DFT results

Task: estimate the DFT (PBEsol) result for ZrPd3Si2 (P6/mmm).
Answer: E_f -0.62 eV per atom

Q: What does DFT (PBEsol) give for La₄Sc₂O₉ (P-3m1) (remark: doubtful: the cell is unstable against strain in DFT)?
A: The C11 is 162.4 GPa, the C12 is 191.9 GPa, the C13 is 95.35 GPa, the C33 is 151.3 GPa and the C44 is 60.27 GPa.

Task: estimate the N12 result for SrO (P6₃/mmc) (started as P63/mmc).
Answer: average volume per atom 19.9 Å^3/atom
When SrO (Fm-3m) is measured, the volume is 17.18 Å³/atom (diffraction).

Q: What does r2SCAN meta-GGA give for Rb₄PdPtSe₄ (C2/m)?
A: The average volume per atom is 29.6 Å^3/atom.

Task: estimate the r2SCAN meta-GGA result for AgCuPS₄ (I-4).
Answer: electronic DOS in a window of about ±0.2 eV centered on the Fermi energy 0.646 states/eV per atom

Q: What does r2SCAN meta-GGA give for NaHf2N3 (P-3m1) (+0.5% biaxial strain in the (0001) plane)?
A: The softest optical mode frequency at q = 0 (negative if unstable) is 67.81 cm-1.

Q: What does DFT (PBEsol) give for V₅Pd (Cmmm) (at 4.5 GPa)?
A: The average volume per atom is 12.9 Å^3/atom.

Q: What does AFQMC give for Sb₂Se₂BrCl (Pm)?
A: The cohesive energy Ec is 2.768 eV per atom.

Q: What does r2SCAN meta-GGA give for Cd₂Hg₂S₃Se (Pmm2)?
A: The hole effective mass mh* harmonically averaged over directions is 0.168 mₑ.

Q: What does DFT (PBEsol) give for RbClF2 (C2/m)?
A: The calculated bandgap energy is 3.51 eV.

Task: estimate the DFT (PBEsol) result for GaAl3P3N (Pmm2).
Answer: E_f -0.58 eV per atom

Q: What does HSE06 hybrid DFT give for ScPtPd2 (P4/mmm) (at 10 GPa)?
A: The calculated bandgap energy is 0.00 eV.

Task: estimate the HSE06 hybrid DFT result for Hf₂NbSe₂Te₄ (P3m1).
Answer: calculated bandgap energy 0.00 eV

Q: What does PET-OMat-S (machine-learned potential) give for Cd₂Zn₃S₄Se (Imm2)?
A: The softest optical mode frequency at q = 0 (negative if unstable) is 44.03 cm-1, the directionally averaged lattice thermal conductivity κL at 300 K is 8.044 W m⁻¹ K⁻¹ and the κl,avg (300 K, no isotope scattering) is 8.296 W m⁻¹ K⁻¹.

Q: What does r2SCAN meta-GGA give for Ba₂Al₃GaSe₈ (Pm)?
A: The hole effective mass mh* harmonically averaged over directions is 0.858 mₑ, the highest zone-center phonon frequency of the computed cell is 429.4 cm-1 and the enthalpy of mixing ΔH_mix from the Cccm end members BaGa₂Se₄ and BaAl₂Se₄ is 0.853 meV atom⁻¹.

Q: What does MACE-MPA-0 (machine-learned potential) give for BaHfP2O8 (P-3m1) (+0.75% biaxial strain in the (0001) plane)?
A: The average volume per atom is 15.8 Å^3/atom.

Task: estimate the HSE06 hybrid DFT result for Mg₂CdO₃ (P-3m1).
Answer: calculated minimum direct energy gap 3.794 eV

Q: What does r2SCAN+rVV10 give for Mo4STe7 (P3m1) (-3% uniaxial strain along [0001], other dimensions held) (remark: without LO-TO splitting)?
A: The highest Γ-point phonon frequency is 377 cm-1.

Task: estimate the r2SCAN meta-GGA result for Ag₂ZnSiO₄ (Pc) (+0.5% uniaxial strain along [001]).
Answer: average volume per atom 13.0 Å^3/atom
In the lab, unstrained Ag2ZnSiO4 (Pc) shows a volume of 12.98 Å³/atom (diffraction).

Q: What does DFT (PBEsol) give for MgZn₂CdTeSSe₂ (Pm)?
A: The compression modulus is 55 GPa.

Task: estimate the SCAN result for Sc₃InAlN₅ (I4mm).
Answer: average volume per atom 11.1 Å^3/atom

Q: What does HSE06 hybrid DFT give for chalcopyrite CuGaS2 (I-42d) (-2% uniaxial strain along [110])?
A: The softest optical mode frequency at q = 0 (negative if unstable) is 80.27 cm-1.

Task: estimate the DFT (PBEsol) result for AuIn₂Cu₂Sb (R-3m).
Answer: C33 91.20 GPa, C44 25.32 GPa, directionally averaged bare plasma frequency 6.804 eV, intraband plasma frequency ωp (E ∥ ab) 6.920 eV, bare c-axis plasma frequency ωp,c 6.566 eV and mean ρ0 × λ over crystal directions 11.44 10⁻¹⁶ Ω m²

Task: estimate the r2SCAN+D3(BJ) result for Li2HfCl6 (R-3) (-2% uniaxial strain along [11-20]).
Answer: average volume per atom 22.0 Å^3/atom